DFT results

- KGd4H3Br8 [Pmm2]: r2SCAN meta-GGA modulus of rigidity (G) 12 GPa, E 29 GPa
- Mg8Co3Cu5Sb8 [No. 160]: r2SCAN meta-GGA modulus of rigidity (G) 48 GPa, E 118 GPa
- VPdSb2 [P-3m1]: r2SCAN+rVV10 modulus of rigidity (G) 36 GPa, E 97 GPa
- Cs3In5Ga4 [No. 119]: r2SCAN+rVV10 modulus of rigidity (G) 25 GPa, E 59 GPa
- CaCoH3 [No. 221]: r2SCAN meta-GGA modulus of rigidity (G) 69 GPa, E 166 GPa
- Co12Rh3Pt [No. 160]: r2SCAN meta-GGA modulus of rigidity (G) 80 GPa, E 214 GPa
- Sb2Se2S [No. 62]: r2SCAN+rVV10 modulus of rigidity (G) 15 GPa, E 37 GPa
- Mg3VO4 [R-3m]: r2SCAN+U modulus of rigidity (G) 128 GPa, E 307 GPa
- Ti3Mo4C5 [R-3m]: r2SCAN meta-GGA modulus of rigidity (G) 144 GPa, E 369 GPa
- Ca3AsP [R3c]: r2SCAN meta-GGA modulus of rigidity (G) 20 GPa, E 51 GPa
- BeB2N2 [R-3m]: r2SCAN meta-GGA modulus of rigidity (G) 229.2 GPa, E 549 GPa
- Cu2OsSbO6 [No. 148]: r2SCAN+U modulus of rigidity (G) 83 GPa, E 219 GPa
- TaMoO4 [No. 109]: r2SCAN+U modulus of rigidity (G) 86 GPa, E 230 GPa
- Ti4Mn2O [No. 227]: r2SCAN meta-GGA modulus of rigidity (G) 84 GPa, E 205 GPa
- BeZnP2 [No. 63]: r2SCAN meta-GGA modulus of rigidity (G) 48 GPa, E 122 GPa
- MnInF3 [No. 221]: r2SCAN+U modulus of rigidity (G) 26 GPa, E 71 GPa
- Mo(NH3)4O(OH)·2H2O [No. 8]: r2SCAN+rVV10 modulus of rigidity (G) 12 GPa, E 31 GPa
- MgZr2Fe2 [No. 127]: r2SCAN meta-GGA modulus of rigidity (G) 43 GPa, E 112 GPa
- NbGe [No. 198]: r2SCAN meta-GGA modulus of rigidity (G) 84 GPa, E 216 GPa
- MgFe2O4 [No. 220]: r2SCAN meta-GGA modulus of rigidity (G) 16 GPa, E 46 GPa [experiment: MgFe2O4 (alloy, Fd-3m): shear modulus 80.1 GPa (ultrasonics at 300 MPa)]
- ScSn2 [No. 141]: r2SCAN meta-GGA modulus of rigidity (G) 39 GPa, E 97 GPa
- Ti3MnC2 [No. 194]: r2SCAN meta-GGA modulus of rigidity (G) 101 GPa, E 238 GPa
- VSCl [No. 216]: r2SCAN+rVV10 modulus of rigidity (G) 31 GPa, E 77 GPa
- Hf4Ta2C3N2 [No. 166]: r2SCAN meta-GGA modulus of rigidity (G) 179 GPa, E 439 GPa
- MnB [No. 63]: r2SCAN meta-GGA modulus of rigidity (G) 197 GPa, E 469 GPa
- ordered Ga0.5Al0.5O [No. 166]: r2SCAN meta-GGA modulus of rigidity (G) 134 GPa, E 320 GPa
- Mg2MnAl3 [No. 63]: r2SCAN meta-GGA modulus of rigidity (G) 57 GPa, E 134 GPa
- MoMn [No. 227]: r2SCAN meta-GGA modulus of rigidity (G) 73 GPa, E 186 GPa
- LiFe3Al4 [No. 139]: DFT (PBEsol) modulus of rigidity (G) 83 GPa, E 209 GPa
- Tl2UO6 [No. 60]: r2SCAN+rVV10 modulus of rigidity (G) 27.3 GPa, E 76.2 GPa
- Cu2NiCl6 [No. 12]: r2SCAN+U modulus of rigidity (G) 10 GPa, E 25 GPa
- ZrVO3 [No. 33]: r2SCAN+U modulus of rigidity (G) 68 GPa, E 177 GPa